Sc$_5$PdGa$_4$ (space group P4/mmm) by GGA-PBEsol → volume 18.0 Å³ per atom
AgBiSF$_2$ (space group Cmcm) by PET-MAD-S 1.6 (machine-learned potential) → volume 19.5 Å³ per atom
LaZn$_2$In (space group Pmma) by r²SCAN → volume 22.3 Å³ per atom
ZnHg$_2$Se$_2$Te (space group P1) by r²SCAN → volume 29.1 Å³ per atom
Sn2Ge2TeSe3 (space group Cm) by SG4 → volume 24.6 Å³ per atom
PbSbO$_2$Cl (space group Cmcm) by PBE0 → volume 19.0 Å³ per atom; vs measured: volume = 18.69 Å³/atom (diffraction)
CdI2-type HfS$_2$ by rev-vdW-DF2 → volume 22.0 Å³ per atom
Sc$_2$In$_2$AlGa$_2$N$_7$ (space group Cm) by PET-MAD-S 1.6+D3(BJ) (machine-learned potential) → volume 10.6 Å³ per atom
SiGeC$_2$ (space group P$\bar{4}$m2) by GGA-PBEsol → volume 11.1 Å³ per atom
Pd6TeSe7 (space group Cm) by r²SCAN+D3(BJ) → volume 19.8 Å³ per atom
Na$_2$MoCl$_4$F$_2$ (space group C2/m) by PET-OMat-S (machine-learned potential) → volume 21.8 Å³ per atom
LaAsS (space group Pnma) by PET-OMat-S (machine-learned potential) → volume 24.0 Å³ per atom